First-principles data

* monoclinic MoReSe4 (#8), ε_[100] = -3.6%, uniaxial: LDA calculated band-gap energy 0.00 eV
* GeSi2N4 (P21/m), +2.4% uniaxial strain along [001], other dimensions held: PBE (remark: doubtful) strain-induced change in total energy 7.150 meV atom⁻¹
* Pb2Hg3SeTe4 (Imm2), +1.2% shear strain between [001] and [100]: PBEsol mean distance to the closest neighbouring atom 2.810 Å, shortest bond length from Te to its first coordination sphere 2.786 Å, maximum distance from Te to its first-shell neighbors 3.373 Å
* geversite (PtSb2): r²SCAN average volume per atom 22.9 A^3/atom [measured: volume = 22.28 Å³/atom (diffraction)]
* HfSiC2 (P63mc): SevenNet-0 (machine-learned potential) shear modulus (VRH average) 67.88 GPa, isotropic Young's modulus in the Voigt–Reuss–Hill (VRH) scheme 182.0 GPa, single-crystal elastic constant C11 314.5 GPa, single-crystal elastic constant C12 150.3 GPa, single-crystal elastic constant C13 117.8 GPa, single-crystal elastic constant C33 315.6 GPa
* orthorhombic SrPbTi2O6 (#25), (100) plane strained biaxially by +1.6%: MACE-MPA-0 (machine-learned potential) strain-induced change in total energy 2.778 meV atom⁻¹, half-trace of the in-plane stress tensor (compression negative) 2.008 GPa
* rhombohedral La2NiZnO6 (#148), ε_[0001] = +1.5%, uniaxial: PBEsol strain-induced change in total energy 1.529 meV atom⁻¹, stress along the uniaxial loading direction (positive for tension) 3.000 GPa
* trigonal GaAlPSb (#156), (0001) plane strained biaxially by +1%: PBEsol average volume per atom 24.8 A^3/atom
* SnSi4Ge5 (I-4m2): HSE06 calculated band-gap energy 0.84 eV
* monoclinic PdAuSn6Bi2 (#5): AM05 (remark: doubtful: it includes the strain energy of another functional's geometry) ΔEf -0.17 eV per atom
* AgInI2 (I4/mcm), +2% biaxial strain in the (110) plane: PBEsol (remark: doubtful) average electronic part of the relative permittivity 8.050, static refractive index n(0) averaged over directions 2.837
* hexagonal NbMo3N4 (#187), (0001) plane strained biaxially by +0.5%: PET-OMat-S (machine-learned potential) average volume per atom 10.4 A^3/atom
* TaSiCSn (Pmm2): r²SCAN crystal density 8.357 g/cm3, mean distance to the closest neighbouring atom 2.135 Å, a-axis length 2.984 Å, lattice parameter b 3.102 Å, c-axis lattice parameter 7.293 Å, average distance from the Ta site to its 2 nearest neighbors 2.699 Å
* beta1-K2ThF6: PBEsol shear modulus (VRH average) 20.13 GPa, isotropic Young's modulus in the Voigt–Reuss–Hill (VRH) scheme 52.80 GPa, single-crystal elastic constant C11 69.05 GPa, single-crystal elastic constant C12 35.09 GPa, single-crystal elastic constant C13 22.57 GPa
* B2 PdIn, 2.5 GPa: PBEsol density of electronic states g(E) within roughly 0.2 eV on either side of the Fermi level 0.339 states/eV per atom, average vF 10.62 10⁵ m/s, Tm 1437 K [measured: PdIn (Pm-3m) at ambient pressure: melting point = 1558 K]
* TlCdI3 (Cmcm): WC ΔEf -0.81 eV per atom
* monoclinic Pd2SeS3 (#7), (001) plane strained biaxially by +1.6%: rev-vdW-DF2 average volume per atom 20.1 A^3/atom
* monoclinic Ga5AlP6 (#8): PBEsol average volume per atom 20.6 A^3/atom
* trigonal GaAl5P3As3 (#156), (0001) plane strained biaxially by +1%: PBEsol (remark: without LO-TO splitting) top zone-centre optical mode 450 cm-1
* chalcopyrite MgGeAs2, in the unit cell of MgSiAs2: MACE-MPA-0 (machine-learned potential) K0 70 GPa
* Hf4S5Te3 (Pm): r2SCAN+rVV10 (remark: doubtful: it includes the strain energy of another functional's geometry) ΔEf -1.52 eV per atom
* trigonal ScAlN2 (#156): PET-OMat-S+D3(BJ) (machine-learned potential) average volume per atom 12.3 A^3/atom
* monoclinic TeCrO6 (#6): LDA+U average volume per atom 13.3 A^3/atom
* tetragonal Hf5Nb3C8 (#123), (100) plane strained biaxially by +0.75%: PET-MAD-S 1.6 (machine-learned potential) strain-induced change in total energy 2.186 meV atom⁻¹, half-trace of the in-plane stress tensor (compression negative) 3.826 GPa